Ba2Ni7F18 (P-1): theory against experiment

Volume
- calculated, r²SCAN+U: 12.32 Å³/atom
- calculated, PBE+U: 12.74 Å³/atom
- experiment: 12.29 Å³/atom (diffraction)
- experiment: 12.36 Å³/atom (diffraction)